Computed values

Crystal  Space group  Case  Method  Result  lab value
w-BN  P63mc  +3% uniaxial strain along [0001], other dimensions held  DFT (LDA)  lowest optical phonon at the zone centre (negative if imaginary) 471.5 cm⁻¹; mean electronic relative permittivity 4.631  unstrained BN (cubic): electronic permittivity = 4.5 (polycrystal, 298 K, hot-pressed compact of crystallites, infrared reflectivity oscillator analysis)
tin triphosphide  R-3m, no. 166  under uniaxial strain of +3% in the [0001] direction  PET-OMat-S (machine-learned potential)  lowest optical phonon at the zone centre (negative if imaginary) 72.84 cm⁻¹  -
B2 cobalt aluminide  -  under uniaxial strain of +4.5% in the [111] direction  DFT-PBEsol  lowest optical phonon at the zone centre (negative if imaginary) 278.8 cm⁻¹  -
magnesium metagermanate  C2/m, no. 12  -  MACE-MPA-0 (machine-learned potential)  lowest optical phonon at the zone centre (negative if imaginary) 99.56 cm⁻¹  -
In₈P₅Sb₃  Pm, no. 6  -  PET-MAD-S 1.6 (machine-learned potential)  lowest optical phonon at the zone centre (negative if imaginary) 34.79 cm⁻¹  -
ReO3-type tungsten trioxide  -  under uniaxial strain of -1.2% in the [111] direction  DFT (r2SCAN)  lowest optical phonon at the zone centre (negative if imaginary) -276.6 cm⁻¹  -
HgAgO  P4/mmm, no. 123  -  DFT (r2SCAN)  lowest optical phonon at the zone centre (negative if imaginary) -38.33 cm⁻¹  -
TiYAl2O6  P4/mmm  -  MACE-MPA-0 (machine-learned potential)  lowest optical phonon at the zone centre (negative if imaginary) -283.9 cm⁻¹  -
anatase TiO2  I41/amd  -2% biaxial strain in the (001) plane  r2SCAN+D3(BJ)  lowest optical phonon at the zone centre (negative if imaginary) 157.2 cm⁻¹; mean electronic relative permittivity 5.937; long-wavelength refractive index (mean over directions) 2.437; birefringence (extraordinary less ordinary index) -0.114  unstrained TiO2 (anatase, I41/amd): electronic permittivity = 6.25 (single crystal, from square of refractive index), refractive index = 2.5 (visible light, approximate average value), size of the birefringence = 0.073 (at 589 nm)
PbSnCs₂I₆  P4/m, no. 83  -  PET-OMat-S (machine-learned potential)  lowest optical phonon at the zone centre (negative if imaginary) -48.35 cm⁻¹  -
strontium titanate  Amm2, no. 38  (010) in-plane biaxial strain of +2%  DFT-PBE  lowest optical phonon at the zone centre (negative if imaginary) -151.6 cm⁻¹; mean electronic relative permittivity 5.717; long-wavelength refractive index (mean over directions) 2.391  unstrained SrTiO3 (cubic perovskite, Pm-3m): electronic permittivity = 5.1 (single crystal, ellipsometry); unstrained SrTiO3 (phase not stated): refractive index = 2.38 (4.2 to 300 K)
CuTa  R-3m, no. 166  -  PET-OMat-S (machine-learned potential)  lowest optical phonon at the zone centre (negative if imaginary) 99.49 cm⁻¹  -
CoPt2Fe  R-3m  -  EAM (force field)  lowest optical phonon at the zone centre (negative if imaginary) 50.91 cm⁻¹  -
silica  Pna2₁, no. 33  under uniaxial strain of +0.8% in the [001] direction  MACE-MPA-0 (machine-learned potential)  lowest optical phonon at the zone centre (negative if imaginary) 90.56 cm⁻¹  -
rhombohedral silver bismuth selenide  -  under uniaxial strain of +1.2% in the [11-20] direction  MACE-MPA-0 (machine-learned potential)  lowest optical phonon at the zone centre (negative if imaginary) 53.09 cm⁻¹  -
CuAg₃Cl₂Br₂  R-3m, no. 166  -  PET-OMAD-S (machine-learned potential)  lowest optical phonon at the zone centre (negative if imaginary) 25.70 cm⁻¹  -
ZrHf₃Se₈  Pmm2, no. 25  -  SevenNet-0 (machine-learned potential)  lowest optical phonon at the zone centre (negative if imaginary) 50.54 cm⁻¹  -
W₆C₅  C2/m, no. 12  -  PET-OMAD-S (machine-learned potential)  lowest optical phonon at the zone centre (negative if imaginary) 89.12 cm⁻¹  -
Al₅PAs₄  R3m, no. 160  -  PET-OMat-S (machine-learned potential)  lowest optical phonon at the zone centre (negative if imaginary) 53.03 cm⁻¹  -
Ni₁₂PdFeMn₂  Pmmm, no. 47  -  PET-OMat-S (machine-learned potential)  lowest optical phonon at the zone centre (negative if imaginary) 133.1 cm⁻¹  -
Ge₃Si  C2/m, no. 12  (100) in-plane biaxial strain of -1.6%  DFT-PBEsol  lowest optical phonon at the zone centre (negative if imaginary) 74.71 cm⁻¹  -
ZrHfSi₂O₈  Cm, no. 8  -  DFT (r2SCAN)  lowest optical phonon at the zone centre (negative if imaginary) 117.5 cm⁻¹; mean electronic relative permittivity 3.584; long-wavelength refractive index (mean over directions) 1.893  -
ZrTa  P-3m1  -  DFT-PBEsol  lowest optical phonon at the zone centre (negative if imaginary) -95.54 cm⁻¹  -
ZnHgCdSe₃  P3m1, no. 156  -  DFT-PBEsol  lowest optical phonon at the zone centre (negative if imaginary) 22.74 cm⁻¹  -